DFT results

compound, space group, case, theory, remark, result, measured
C14H8Fe2N6O4S4, P-1, at a pressure of 6 GPa, rVV10, doubtful: the cell isn't fully relaxed, volume 10.2 Å3/atom, "C14H8Fe2N6O4S4 (P-1) at ambient pressure: volume = 12.81 Å³/atom (273 K, diffraction)"
Ge1 Mn8, I4/mmm, in the Co8Ge lattice, DFT-PBEsol, -, theoretical energy band gap 0.00 eV, -
Ag6 Ca1 La2, P6/mmm, -, hybrid DFT (HSE06), -, volume 25.1 Å3/atom, -
As3 B6 In1 Sb4, R3m, -, MGGAC, -, density of states within about 0.4 eV of the Fermi energy 0.136 states/eV per atom, -
Cs2Ag2HfSe4, C222, -, PET-OMat-S (machine-learned potential), -, G_VRH 10.40 GPa; aggregate Young's modulus Y (VRH) 26.36 GPa; ν_VRH 0.267; isotropic aggregate VP 2.459 km s⁻¹; vt (polycrystal) 1.386 km s⁻¹; Debye temperature derived from elastic moduli 142.8 K, -
Ta3SnSi, Cmmm, -, vdW-DF-cx, doubtful, density of states within about 0.2 eV of the Fermi energy 0.571 states/eV per atom, -
ordered YAuSi0.25Ge0.75, Cm, -1.2% biaxial strain parallel to (010), DFT-PBEsol, -, density of states within about 0.4 eV of the Fermi energy 0.321 states/eV per atom; strain-induced change in total energy 2.980 meV per atom; average in-plane stress (tensile positive) -2.054 GPa, -
ordered Sn0.5Ge0.5S0.5Te0.5, Pm, +3% [010] uniaxial strain, hybrid DFT (HSE06), -, CBM effective mass 0.24 mₑ, -
ordered Mg0.4Cd0.6S0.6Se0.4, Imm2, +1% [001] uniaxial strain, PBEsol0, -, theoretical energy band gap 2.88 eV, -
wolframite-type magnesium tungstate, -, +1.5% [100] uniaxial strain, DFT-PBEsol, -, volume 11.0 Å3/atom, unstrained MgWO4 (P2/c): volume = 11.00 Å³/atom (diffraction)
Mn1 O4 Zr1, P21/c, -, DFT (r2SCAN), -, net spin moment 0.00 μB per atom, -
C10H8I2N2Pt, C2/c, at a pressure of 6 GPa, r2SCAN+D3(BJ), without LO-TO splitting, top zone-centre optical mode 3229 1/cm, -
Ag3 Co4, R-3m, -, DFT (r2SCAN), -, unit cell dimension a 2.679 Å; length of lattice vector c 46.27 Å; ρ 9.691 g/cm^3; mean nearest-neighbor separation 2.512 Å; shortest Ag–X distance (X in the first shell) 2.679 Å; longest Ag–neighbour distance in the first coordination sphere 2.970 Å, -
Ba1 Pb3 Pt1, I4mm, -, PET-OMat-S (machine-learned potential), -, lowest zone-center optical phonon frequency (negative if imaginary) 34.10 1/cm, -
Co1 Fe3 V1 Zr1, R3m, in the ZrNbFe3Co lattice, DFT-PBEsol, doubtful, net spin moment 0.00 μB per atom, -
Pd3 V1, P63/mmc, -, MVS, -, net spin moment 0.32 μB per atom, -
Ag4 Au4 Pt1, I4/mmm, -, EAM (force field), without LO-TO splitting, top zone-centre optical mode 169 1/cm, -
As6 Ga1 In6 Sb1, R3m, -, DFT-PBEsol, -, volume 28.3 Å3/atom, -
Mg2InVO6, R3, -, DFT-PBEsol, -, static relative permittivity 18.3, -
C8H12O4, P-1, at a pressure of 6 GPa, PET-OMat-S+D3(BJ) (machine-learned potential), -, volume 6.6 Å3/atom, "C8H12O4 (P-1) at ambient pressure: volume = 8.83 Å³/atom (296 K, diffraction)"
chlorothiazide (C7H6ClN3O4S2), P1, +1% biaxial strain parallel to (001), DD-r2SCANH, -, theoretical direct band gap 6.282 eV, -
ordered HfSSe0.5Te0.5, Pm, -, rVV10, doubtful: the gap is so narrow that the bands may be crossed or inverted, theoretical energy band gap 0.05 eV, -
C4H6N4O3S2, P-1, at a pressure of 6 GPa, r2SCAN-L, -, theoretical energy band gap 3.02 eV, -
Co1 Ru1 Ta1, P63/mmc, -, DFT-PBEsol, -, bulk modulus K 283 GPa, -
Al1 Rh1 Ru1 Ti1, F-43m, -, hybrid DFT (HSE06), -, theoretical energy band gap 0.55 eV, -
Cu2 Hg1 S1 Se3 Si1, Cm, -, DFT-PBEsol, -, lowest zone-center optical phonon frequency (negative if imaginary) 34.11 1/cm; energy at which optical absorption first reaches 10 per micrometre 1.434 eV; spectral reflectance at 589 nm 30.64 %; n(589 nm) 3.216; optical extinction coefficient at a wavelength of 589 nm 0.879; n(193 nm) 2.022, -
ordered Mg0.25Zn0.75CN2, R-3m, -, DSH, -, theoretical direct band gap 4.931 eV, -
Cu1 Fe2 Zr3, P4/mmm, -, DFT-PBEsol, -, "ρ 7.864 g/cm^3; mean nearest-neighbor separation 2.723 Å; unit cell dimension a 3.126 Å; length of lattice vector c 9.700 Å; ⟨dNN⟩ (Cu site, 8-fold coordination) 2.797 Å", -
La1 Pd2, Fd-3m, -, DFT-PBEsol, -, theoretical energy band gap 0.00 eV, -
NbTi2SSe5, P3m1, -, HSEsol, -, theoretical energy band gap 0.00 eV, -
Sb3N5, C2/c, -, DFT-PBEsol, -, volume 17.3 Å3/atom, -
Cl1 La2 O4 Y1, P4/mmm, -, SevenNet-l3i5 (machine-learned potential), -, volume 19.0 Å3/atom, -